DFT results

formula	space group	system	functional	remark	result	measured
AlBr4	P-1	neutral Li interstitial, 30-atom cell	r2SCAN+rVV10	-	total spin moment m<sub>s</sub> of the cell 1 μB; largest atomic spin magnetic moment 0.381 μB	-
ordered Hg<sub>0.25</sub>Zn<sub>0.75</sub>S<sub>0.25</sub>Te<sub>0.75</sub>	P3m1	neutral Va<sub>Zn</sub> (next to 4 Te), 32-atom supercell	DFT-HSE06	-	computed maximum gap around the Fermi energy 0.748 eV; computed highest occupied to lowest unoccupied eigenvalue gap 0.000 eV	-
SrCuSb	P6<sub>3</sub>/mmc	-	DFT-HSE06	doubtful: it includes the strain energy of another functional's geometry	ΔH<sub>f</sub> -0.9 eV per atom	-
BiSbSe<sub>2</sub>Te	P-1	I<sub>Se</sub> (next to 2 Bi and 1 Sb), 1 of 12 replaced	MS-PBEl	-	computed maximum gap around the Fermi energy 0.682 eV; computed highest occupied to lowest unoccupied eigenvalue gap 0.000 eV	undoped BiSbSe2Te (tetradymite solid solution, R-3m): band gap 0.3 eV (77 K, scanning tunneling spectroscopy)
ScAuGa	P63/mmc	neutral Au-on-Ga antisite, 36-atom cell, from the pure elements	DFT-PBEsol	doubtful	ΔE<sub>f</sub> 0.2 eV	-
RhTe6I3	R-3c	-	MN12-SX	-	computed maximum gap around the Fermi energy 1.575 eV; computed highest occupied to lowest unoccupied eigenvalue gap 1.575 eV	-
RbAgF<sub>2</sub>	R-3m	-	DFT-HSE06	doubtful: it includes the strain energy of another functional's geometry	ΔH<sub>f</sub> -1.9 eV per atom	-
WAl<sub>12</sub>	Im-3	Zn<sub>Al</sub>, 1 of 24 replaced	DFT-HSE06	-	ΔE<sub>sub</sub> 0.4 eV	-
Ca3Pd4Al4	I-42m	neutral Al-on-Pd antisite, 33-atom cell, from the pure elements	r2SCAN+rVV10	doubtful: it includes the strain energy of another functional's geometry	ΔE<sub>f</sub> 1.3 eV	-
Ba3SrCa4Bi4S2	Amm2	-	PET-OMAD-S (machine-learned potential)	-	highest Γ-point phonon frequency of the simulation cell 376.1 cm-1; E<sub>mix</sub> (ref. Sr<sub>2</sub>Ca<sub>2</sub>Bi<sub>2</sub>S and Ba<sub>2</sub>Ca<sub>2</sub>Bi<sub>2</sub>S, both I4/mmm) 2.026 meV atom⁻¹	-
LaPdAuIn	R3m	Ni<sub>Au</sub>, 1 of 8 replaced	DFT-r2SCAN	-	near-Fermi-level density of states (DOS, window half-width ≈ 0.4 eV) 0.531 states/eV per atom	-
orthorhombic CoSe2	Pnnm	-	DFT (LDA)	-	near-Fermi-level density of states (DOS, window half-width ≈ 0.2 eV) 0.810 states/eV per atom	-